| crystal | space group | system | theory | remark | result | measured |
|---|---|---|---|---|---|---|
| TiS3 | P2_1/m | +0.75% biaxial strain in the (001) plane | PBE+D3(BJ) | - | first-shell Ti bond distance (max.) 2.625 angstrom; strain perpendicular to the (001) plane -0.315 % | - |
| SnPtS4 | P-3m1 | - | PBE+D3(BJ) | - | frequency of the lowest Γ-point optical mode (negative values denote imaginary frequencies) 33.26 cm⁻¹; average electronic part of the relative permittivity 12.07; isotropically averaged refractive index n(λ → ∞) 3.475 | - |
| MnLa4OS6 | P6_3mc | - | DFT-PBE | not the ground state | unit-cell edge length a 9.512 angstrom; c-axis lattice parameter 6.874 angstrom; ρ_calc 5.049 g/cc; mean NN distance 2.517 angstrom | a = 9.477, c = 6.825 Å (diffraction) |
| high-temperature clinoenstatite (MgSiO3) | - | +2% uniaxial strain along [001] | DFT-PBE | - | E(ε) − E(0) 2.330 meV atom⁻¹; σ_uniaxial (tensile > 0) 3.508 GPa | - |
| AlGaN2 | P3m1 | -1.5% uniaxial strain along [0001] | PET-OMat-S (machine-learned potential) | - | E(ε) − E(0) 2.733 meV atom⁻¹; σ_uniaxial (tensile > 0) -5.081 GPa | - |
| Ni5Pt2Fe3 | C2/m | - | DFT-PBE | - | magnetic moment per atom 1.20 Bohr magnetons per atom | - |
| In5As4Sb | I-4m2 | +2.25% shear strain between [100] and [001] | MACE-MPA-0+D3(BJ) (machine-learned potential) | - | E(ε) − E(0) 1.368 meV atom⁻¹; shear stress 0.652 GPa | - |
| Hf2CaBaO6 | I-42m | - | DFT-PBEsol | doubtful | formation enthalpy -3.46 eV per atom | - |
| Sn3GeO4 | Cm | at 2 GPa | GLLB-SC | - | harmonic mean of the directional hole effective masses 1.068 m_e | - |
| Al2InScO6 | R3 | -4.5% uniaxial strain along [0001] | DFT-PBE | - | effective mass of electrons 0.40 m_e | - |
| Sn4Se5S3 | Cm | Cm order with 50% unlike pairs | PBE+D3(BJ) | - | computed VBM–CBM gap 0.63 eV | - |
| TiCs2F6 | P-3m1 | - | PET-MAD-S 1.6 (machine-learned potential) | - | shear modulus (VRH average) 12.89 GPa; E_Hill 33.46 GPa; elastic constant C11 52.06 GPa; elastic constant C12 23.40 GPa; elastic constant C13 18.01 GPa; elastic constant C33 33.35 GPa | - |
| Sn5CdO6 | - | ultrathin sheet | PBE+D3(BJ)+U | doubtful | conduction band minimum below the vacuum level 3.25 eV | - |
| FeCoPd2 | Fm-3m | on the lattice of FeCoNi2 | DFT-PBE | - | magnetic moment per atom 1.24 Bohr magnetons per atom | - |
| AlY3P4 | Pm-3m | - | DFT-PBEsol | - | formation enthalpy -1.20 eV per atom | - |
| PbBr2 | P4_2/mnm | - | DFT-PBE | - | volume 39.7 Å³ per atom | PbBr2 (Pnma): volume 30.34 Å³/atom (diffraction) |
| R-Nb2O5 | - | +2% uniaxial strain along [100] | DFT-PBEsol | - | harmonic mean of the directional hole effective masses 1.953 m_e; E(ε) − E(0) 3.206 meV atom⁻¹; σ_uniaxial (tensile > 0) 3.803 GPa | - |
| Ta2ScY5O14 | C2/m | - | DFT-PBEsol | - | computed VBM–CBM gap 3.40 eV | - |
| GeSi3 | Pmc2_1 | +2.25% shear strain between [001] and [100] | DFT-HSE06 | - | computed minimum direct band gap 0.983 eV | - |
| LaI2 | I4/mmm | - | PBE+D3(BJ) | - | volume 34.7 Å³ per atom | volume 35.81 Å³/atom (diffraction) |
| FeTe | - | sheet | DFT (LDA) | - | WF 4.44 eV | - |
| RbLiIBr | R3m | - | SevenNet-l3i5+D3(BJ) (machine-learned potential) | without LO-TO splitting | highest-frequency Γ mode without LO–TO splitting 233 cm⁻¹ | - |
| SnSiO4 | I-4m2 | - | DFT (LDA) | doubtful: it includes the strain energy of another functional's geometry | formation enthalpy -2.35 eV per atom | - |
| MnFePtNi | Pmmm | -3% uniaxial strain along [100] | DFT-PBE | - | volume 13.1 Å³ per atom | - |
| Fe4MnTa | P6_3mc | - | DFT-PBEsol | - | unit-cell edge length a 4.658 angstrom; c-axis lattice parameter 7.567 angstrom; ρ_calc 10.73 g/cc; mean NN distance 2.424 angstrom | - |
| ZrHf3O8 | Pmm2 | - | DFT-PBEsol | doubtful | harmonic mean of the directional hole effective masses 1.250 m_e | - |
| AgBiS2 | I41/amd | - | RPBE | doubtful: it includes the strain energy of another functional's geometry | relative energy vs. the R-3m polymorph 38.98 meV atom⁻¹ | - |
| ZnFe2Se4 | Fd-3m | spins ferromagnetic | DFT-PBE | - | computed VBM–CBM gap 0.00 eV | - |
| Pt8GeSi7 | Pm | +4.5% shear strain between [100] and [001] | DFT-r2SCAN | - | computed VBM–CBM gap 0.00 eV | - |
| CuPt-ordered GaInAs2 | - | -1% biaxial strain in the (0001) plane | PET-OMAD-S (machine-learned potential) | - | volume 25.2 Å³ per atom | - |
| SnGe2O6 | C2 | -1.2% biaxial strain in the (001) plane | DFT-PBE | - | volume 15.4 Å³ per atom | - |
| Al2CoRu | P4/mmm | at 3 GPa | PW91 | - | D(E) averaged from about 0.2 eV below to about 0.2 eV above E_F 0.514 states/eV per atom; Fermi velocity averaged over the Fermi surface 4.195 10⁵ m/s | - |